Computed values

| crystal | space group | case | method | remark | total magnetic moment per atom [μB/atom] | experiment |
|---|---|---|---|---|---|---|
| CrAsS₂ | #12 | - | hybrid DFT (HSE06) | - | 0.00 | - |
| CsCl-type neptunium monotelluride | - | - | DFT (LDA) | - | 2.28 | - |
| Mn₂Fe₃Sn₃ | #47 | - | mBEEF | - | 1.69 | - |
| Heusler TiFe₂Ga | - | under biaxial strain of +0.75% in the (001) plane | DFT (r2SCAN) | doubtful | 0.92 | - |
| CoNi₃Se₄ | #215 | under biaxial strain of -1.5% in the (110) plane | mBEEF | - | 0.15 | - |
| CrOsCo₄Al₂ | #166 | - | DFT (r2SCAN) | - | 1.00 | - |
| Ag3CrH6 | C2/m | - | HSEsol | - | 0.30 | - |
| Eu2AuZn2Sb3 | P63/mmc | at 0.5 GPa | DFT (r2SCAN) | - | 1.74 | - |
| VHfTaS6 | R-3 | R-3 order with 0% unlike pairs | r²SCAN+D3(BJ) | - | 0.18 | - |
| CuMnCl3I | P1 | - | DFT (r2SCAN) | - | 0.67 | - |
| MnCo2Ge | Fm-3m | +0.8% biaxial strain in the (001) plane | DFT-PBEsol | - | 1.25 | unstrained MnCo2Ge (Fm-3m): saturation moment per atom 1.25 μB (polycrystal, 4.2 K, magnetisation at 70 kOe) |
| pyrochlore Lu₂Mn₂O₇ | - | under an applied pressure of 4 GPa | TASK | - | 0.55 | Lu2Mn2O7 (Fd-3m) at ambient pressure: saturation moment per atom 0.4727 μB (powder, 5 K, magnetization versus field) |